crystal; symmetry; case; theory; remark; result; measured
Bi₂InSbS₂Te₄; -; 2D slab; r2SCAN meta-GGA; doubtful; ionisation energy 5.44 eV; -
TiVSi₄; Amm2; (010) surface plane, 6.9 Å film; WC; -; D(E) averaged from about 0.2 eV below to about 0.2 eV above E_F 0.502 states/eV per atom; -
SrCaBr₂Cl₂; R3m; -; rev-vdW-DF2; -; cell volume per atom 29.5 Å3/atom; -
In₄GaAs₂Sb₃; Cm; (010) surface plane, 4.4 Å film; GGA-PBEsol; -; ionisation energy 4.91 eV; -
Al₂SeS; R3m; 2D slab, 2 layers; PBEsol+D3; doubtful; ionisation energy 5.76 eV; -
γ-titanium aluminide; -; -; DFT-LDA; -; cell volume per atom 15.2 Å3/atom; -
NiCuAl₂; P4/mmm; (110) surface plane, 6.1 Å film; GGA-PBE; doubtful: it includes the strain energy of another functional's geometry; surface energy γ 1.25 J/m2; -
Ta₂WMoC₄; Amm2; v(Ta) (q = 0) (site 1 of 2), 24-atom cell, from the pure elements; GGA-PBEsol; -; formation enthalpy 5.19 eV; -
AuCrS2; R-3m; -; GGA-PBEsol; -; largest local magnetic moment (spin contribution) 2.560 Bohr magnetons; -
BaMn₂P₂; I4/mmm; (101) surface plane, 7.2 Å film; GGA-PBEsol; -; surface energy γ 1.39 J/m2; -
2H-tantalum disulfide; P6₃/mmc; 2D slab, 3 layers; GGA-PBE; -; WF 6.01 eV; TaS2 (P63/mmc): work function = 5.6 eV
LaIrSi₃; I4mm; -; BLYP; -; D(E) averaged from about 0.2 eV below to about 0.2 eV above E_F 0.325 states/eV per atom; -
GaInAsSb; R3m; (11-20) surface plane, 4.4 Å film; WC; -; E_vac − E_CBM 3.64 eV; -
CoNiCu; C2/m; -; DFT-LDA; -; "D(E) averaged from about 0.2 eV below to about 0.2 eV above E_F 0.974 states/eV per atom; spin polarization near the Fermi level -63.33 %; largest local magnetic moment (spin contribution) 1.559 Bohr magnetons"; -
matlockite-type BaFCl; P4/nmm; -; WC; -; cell volume per atom 22.8 Å3/atom; volume = 23.25 Å³/atom (diffraction)
VCrF6; R-3; -; r2SCAN meta-GGA; -; "calculated density 3.789 g/cm³; mean distance to the closest neighbouring atom 1.919 Å; unit-cell edge length a 4.955 Å; c-axis length 13.41 Å; average distance from V to its 6 nearest neighbors 1.938 Å; average distance from Cr to its 6 nearest neighbors 1.916 Å"; -
BiSb₃Se₄Te₂; Pm; 2D slab, 2 layers; PBE+D3(BJ); -; cleavage energy E_cl 0.42 J/m2; -
LaPt₂Si₂; P4/nmm; (110) surface plane, 4.3 Å film; r2SCAN meta-GGA; -; "mean distance to the closest neighbouring atom 2.522 Å; vertical distance between the film's topmost and bottommost nuclei 2.426 Å; smallest interatomic separation 2.378 Å"; -
Bi₂Sb₂SeS₃Te₂; Pm; 2D slab, 2 layers; HSE06@PBE; -; calculated band gap 1.24 eV; -
NbMoS₄; Pmmn; -; PBE+D3(BJ); -; cell volume per atom 17.9 Å3/atom; -
VBC; P-6m2; (11-20) surface plane, 6.9 Å film; DFT-LDA; -; WF 5.22 eV; -
TiNbO₄; P-42₁m; (100) surface plane, 7.2 Å film; MACE-MPA-0 (machine-learned potential); -; surface energy γ 0.65 J/m2; -
WMoSe₄; P-6m2; under +0.75% of biaxial strain in the (0001) plane; HSE06 hybrid DFT; -; "calculated maximum gap around the Fermi energy 1.257 eV; calculated HOMO-LUMO energy gap ΔE_HL 1.257 eV"; Mo0.5W0.5Se2 (monolayer, P63/mmc): optical gap = 1.57 eV (monolayer, 300 K, photoluminescence)
anti-CdCl2-type cesium oxide; R-3m; (11-20) surface plane, 4.1 Å film; HSE06@PBE; -; calculated minimum direct band gap 1.976 eV; bulk Cs2O (R-3m): smallest direct gap = 2.2 eV (powder, 4.2 K, optical absorption)
Ga₂S₂Se; Cc; (010) surface plane, 6.6 Å film; rev-vdW-DF2; -; ionisation energy 5.94 eV; -
D019 MgCd₃; -; Hg(Cd), 1 in 18; GGA-PBE; doubtful; D(E) averaged from about 0.4 eV below to about 0.4 eV above E_F 0.298 states/eV per atom; -
magnesium metasilicate; C2/m; (100) surface plane, 18.8 Å film; GGA-PBE; -; surface energy γ 0.12 J/m2; -
TiMoSi₂; Pmn2₁; (100) surface plane, 5.9 Å film; GGA-PBE; -; surface energy γ 1.89 J/m2; -
Au₂AgSn; P-6m2; (11-20) surface plane, 4.2 Å film; PBE+D3(BJ); doubtful: it includes the strain energy of another functional's geometry; surface energy γ 1.04 J/m2; -
PdNiSi₂; Pmn2₁; -; SevenNet-l3i5 (machine-learned potential); -; cell volume per atom 13.7 Å3/atom; -
SnSiGe₂; R3m; In(Sn), 1 in 7; GGA-PBE; doubtful: it includes the strain energy of another functional's geometry; substitution energy E_sub 0.32 eV; -
Cd3SSe2; Imm2; (010) surface, 19.1 Å film; GGA-PBE; -; E_vac − E_CBM 4.77 eV; -